Ti$_7$O$_9$ [P-6]; PBE; magnetic moment per atom: 0.00 μ_B/atom
potassium hexachlorotechnetate (K$_2$TcCl$_6$) [Fm-3m]; r2SCAN; enthalpy of formation: -1.65 eV per atom
Pa$_2$IrSb$_4$ [P-4m2]; PBE; mass density: 10.64 g/cm^3; energy relative to competing phases: 14 meV/atom; cohesive energy (E$_{coh}$): 5.17 eV per atom; DOS at the Fermi level: 0.45 per eV per atom
BaCr$_3$O$_6$ [C2/m]; r2SCAN; calculated band-gap energy: 0.00 eV
LiPrPtSn [Cmc2$_1$]; r2SCAN; volume per atom: 21.9 A^3/atom
SrCaCr$_2$P$_2$ [P4mm]; r2SCAN; mass density: 3.95 g/cm^3; energy relative to competing phases: 62 meV/atom; cohesive energy (E$_{coh}$): 3.75 eV per atom; DOS at the Fermi level: 0.08 per eV per atom
FeVO(PO$_4$) [P-1]; r2SCAN+U; mass density: 3.98 g/cm^3; energy relative to competing phases: 20 meV/atom
TlNiCoS$_2$ [I-4m2]; r2SCAN; magnetic moment per atom: 0.00 μ_B/atom
LuCu$_2$O$_4$ [I4$_1$/a]; r2SCAN; calculated band-gap energy: 0.38 eV
Co$_2$BeSi [P4/mmm]; r2SCAN; volume per atom: 9.4 A^3/atom
Tc2MnCaO6 [R3]; HSE06; enthalpy of formation: -1.98 eV per atom
MgMn$_2$N$_2$ [C2/m]; r2SCAN+rVV10; enthalpy of formation: -0.76 eV per atom
GdPd$_3$ [Pm-3m]; PBE; modulus of rigidity: 52 GPa; elastic modulus (E): 137 GPa
Cu$_2$VO$_3$(PO$_4$) [Cm]; PBEsol; frontier d-band width W: 1.00 eV; largest hopping integral in the frontier d bands: 0.156 eV; spread of the on-site energies of the frontier d orbitals: 0.00 eV
NiNbTe$_2$ [Pmna]; r2SCAN; enthalpy of formation: -0.49 eV per atom
BaHfN$_2$ [P4/nmm]; r2SCAN+rVV10; calculated band-gap energy: 1.62 eV [observed: band gap = 2.17 eV (polycrystal, optical absorption edge)]
CoMnO(AsO$_4$) [C2/c]; PBE+U; mass density: 4.54 g/cm^3
FeTiSbO$_6$ [P4$_2$nm]; r2SCAN+U; incompressibility: 215 GPa
Zr2H3 [Ia-3d]; PBEsol; volume per atom: 10.1 A^3/atom
Fe$_3$Co$_3$Ga$_2$ [Im-3m]; PBE; volume per atom: 11.9 A^3/atom
BaTm$_2$NiO$_5$ [Immm]; r2SCAN+U (remark: 4f moments left out); magnetic moment per atom: 0.00 μ_B/atom
Cs$_4$Fe$_3$I$_5$O$_{24}$ [P2/m]; r2SCAN+U; volume per atom: 14.9 A^3/atom
silver antimonate (AgSbO$_3$) [Fd-3m]; GW (G₀W₀@HSE06); calculated band-gap energy: 3.05 eV [observed: band gap = 2.3 eV (powder, spectroscopic ellipsometry)]
AlB3O6 [C2]; HSE06; enthalpy of formation: -2.62 eV per atom